When BiI (C2/m) is measured, the band gap is 0.14 eV (ARPES on cleaved). GW (G0W0 from PBE) predicts that β-bismuth(I) iodide (remark: doubtful: the step to a band edge, which was taken from another method's bands, may not hold here) has a computed smallest direct gap of 1.362 eV.
HSEsol predicts that a two-dimensional structure of platinum disulphide (cell parameters taken from PtSe₂) has a computed smallest direct gap of 2.142 eV.
HSE06 predicts that Ti₂HfBaO₇ (#74) (under 8 GPa pressure) has a computed smallest direct gap of 4.184 eV.
PBE gives SnHfS₂Se₂ (#156) ((0001) biaxial strain, ε = -3%) a computed smallest direct gap of 1.056 eV.
PW91 gives PbMgO₃ (#62) (under 5 GPa pressure) a computed smallest direct gap of 0.680 eV.
In experiments on unstrained As2Se3 (phase not stated), the smallest direct gap is 2.0 eV (single crystal, 300 K, optical absorption). HSE06@PBE gives diarsenic triselenide (#12) ((100)-plane biaxial strain: +4.5%, cell clamped out of plane) a computed smallest direct gap of 0.982 eV.
HSE06@PBE gives Ga₂AlP₃O₁₂ (#5) (uniaxial strain ∥ [010]: +1%) a computed smallest direct gap of 6.652 eV.
HSE06 gives CaMg₂AsBi (#156) a computed smallest direct gap of 1.199 eV.
HSE06@PBE gives Ga₂B₃P₅ (#44) a computed smallest direct gap of 1.463 eV.
rev-vdW-DF2 gives a two-dimensional structure of Bi₃SbTe₆ (ε = +2% along the shortest lattice translation, zero transverse strain) a computed smallest direct gap of 1.137 eV.
HSE06@PBE gives OsGe (P213) (+0.8% biaxial strain in the (111) plane) a computed smallest direct gap of 0.836 eV.
GW (G0W0 from PBE) gives ZnMgS₂ (#115) a computed smallest direct gap of 3.838 eV.